Simulation summary

compound; space group; case; functional; result; experiment
Rb2CdI4; Fd-3m; -; HSE06; computed E_g 3.56 eV; -
VCr2Si6; I4/mmm; -; r2SCAN; net spin moment 0.00 μ_B/atom; -
Sr4Ni2Mn2O11; R-3m; -; r2SCAN; computed E_g 1.09 eV; -
NdRu3Ga6; P6/mmm; -; the learned potential PET-OMat, at its own relaxed structure and not DFT's; "volume after relaxation with a machine-learning potential only 16.97 Å^3/atom; E_form (relaxed and evaluated with an ML potential) -0.290 eV/atom; MLIP E_hull (MLIP-relaxed structure) 155 meV per atom"; -
Cs2AuSn; I-42m; -; HSE06; computed minimum direct band gap 1.04 eV; -
Na3Co(BO3)2; P-1; -; PBEsol; V/N 9.9 Å^3/atom; -
Ca3Mn4O8; R-3m; -; r2SCAN; "maximum on-site magnetic moment 4.23 Bohr magnetons; saturation magnetization 0.00 T; lowest energy among non-FM spin configurations, referenced to FM -22 meV per magnetic atom"; -
CeZnPN; R-3m; -; r²SCAN+rVV10; net spin moment 0.00 μ_B/atom; -
Cs2TlSrBr5; C2; -; r2SCAN; "ρ 4.20 g/cm³; energy relative to the most stable decomposition products 28 meV per atom; cohesive energy of the solid 3.24 eV/atom"; -
Ra2BaTeO6; Fm-3m; -; HSE06; computed E_g 5.11 eV; -
magnesium orthostannate; Pnma; -; r2SCAN; ΔH_f -2.34 eV/atom; -
NaRhO2; Fd-3m; start: r²SCAN; G0W0@r²SCAN; "min. E_g^dir (G0W0, r2SCAN start) 3.04 eV; offset of the smallest direct gap above the band gap in G0W0 starting from r2SCAN 0.01 eV"; NaRhO2 (R-3m): band gap 1.8 eV (298 K, UV-vis diffuse reflectance)
Tl2AgCuF6; Fm-3m; -; HSE06; saturation magnetization 0.00 T; -
lithium orthotellurate; R-3; -; PBE; ΔH_f -1.74 eV/atom; -
LuCu2ScS4; Pm; -; HSEsol; ΔH_f -1.55 eV/atom; -
MnNb2S4; Cc; -; r²SCAN+rVV10; net spin moment 0.00 μ_B/atom; -
Sr3SbBr3; R-3c; -; HSEsol; net spin moment 0.00 μ_B/atom; -
NaBa2NbO4(O2); Amm2; -; r2SCAN; "ρ 5.24 g/cm³; energy relative to the most stable decomposition products 83 meV per atom; cohesive energy of the solid 5.44 eV/atom"; -
Tl6VI8; I4/mmm; -; r²SCAN+U+rVV10; V/N 38.7 Å^3/atom; -
irarsite (IrAsS); P2_13; start: r²SCAN; G0W0@r²SCAN; "min. E_g^dir (G0W0, r2SCAN start) 2.74 eV; offset of the smallest direct gap above the band gap in G0W0 starting from r2SCAN 0.58 eV"; -
Ba2ScO3F; I4mm; -; r2SCAN; net spin moment 0.00 μ_B/atom; -
NbMnSi; P-62m; -; PBE; V/N 14.0 Å^3/atom; volume 14.07 Å³/atom (diffraction)
Na2CdH4; Fddd; -; PBE; ΔH_f -0.08 eV/atom; -
AlTeBr; P2_1/c; -; r²SCAN+rVV10; "ρ 4.02 g/cm³; energy relative to the most stable decomposition products 10 meV per atom; cohesive energy of the solid 3.44 eV/atom"; -